Computed values

TiTa$_4$N$_5$ (space group P6$_3$/mmc, no. 194) | r2SCAN | calculated band gap: 0.0 eV
Li$_2$CaMo$_2$N$_4$ (space group R-3m, no. 166) | r2SCAN | calculated band gap: 0.4 eV
K$_2$NaSb (space group P6$_3$/mmc, no. 194) | BEEF-vdW | E$_f$: -0.5 eV/atom
RbLuTe$_2$ (space group R-3m, no. 166) | r²SCAN+rVV10 | density ρ: 6.04 g/cc | formation energy with respect to competing phases: -121 meV atom⁻¹ | cohesive energy: 4.17 eV/atom
CeRuZn (space group Pnma) | r2SCAN | calculated band gap: 0.0 eV
AgSrF4 (space group I4/mcm) | PBE | net spin moment: 0.0 μ_B/atom
Ba3GaSb3 (space group Pnma) | r²SCAN+rVV10 | net spin moment: 0.0 μ_B/atom
EuHgPb (space group P6$_3$mc, no. 186) | r2SCAN | volume: 29 Å³ per atom
YZnAsO (space group P4/nmm, no. 129) | HSE06 | calculated smallest direct gap: 1.81 eV; vs experimental value: band gap 1.9 eV (optical)
Tl$_3$TaS$_4$ (space group I-43m, no. 217) | optB86b-vdW | volume: 28 Å³ per atom; vs experimental value: volume 28.20 Å³/atom (diffraction)
LaSCl (lanthanum sulfide chloride) (space group P2$_1$/c, no. 14) | r2SCAN | calculated smallest direct gap: 3.37 eV
CrFeB$_3$ (space group Cmcm, no. 63) | r2SCAN | net spin moment: 0.0 μ_B/atom